{"compound": "Ni2Pt3", "space_group": "P4/m", "method": "DFT-r2SCAN", "V/N [Å3/atom]": 13.6}
{"compound": "cadmium metagermanate ilmenite", "space_group": "R-3, no. 148", "method": "DFT-HSE06", "V/N [Å3/atom]": 11.3, "observed": "CdGeO3 (C2/c): volume = 13.41 Å³/atom (diffraction)"}
{"compound": "Na4Cu2Te2S", "space_group": "Cmcm, no. 63", "method": "DFT-r2SCAN", "E_f [eV per atom]": -0.75}
{"compound": "Ni2GaBi", "space_group": "P4/nmm, no. 129", "method": "DFT-r2SCAN", "E_f [eV per atom]": -0.11}
{"compound": "MgNb8C6As4", "space_group": "P2/m", "method": "DFT-r2SCAN", "E_f [eV per atom]": -0.57}
{"compound": "CsC2As", "space_group": "Cmcm", "method": "DFT-r2SCAN", "ρ [g/cm³]": 4.01, "energy above the lowest-energy combination of other phases [meV/atom]": 30, "cohesive energy per atom [eV per atom]": 4.97, "DOS at E_F [per eV per atom]": 0.29}
{"compound": "ordered In0.5Ga0.5F2", "space_group": "Pnma, no. 62", "method": "r²SCANh", "computed min. direct gap [eV]": 2.87, "ρ [g/cm³]": 5.01, "energy above the lowest-energy combination of other phases [meV/atom]": 3}
{"compound": "CsCl-type IrAl", "system": "(221)-oriented surface", "method": "DFT-r2SCAN", "E_surf [J/m²]": 2.42}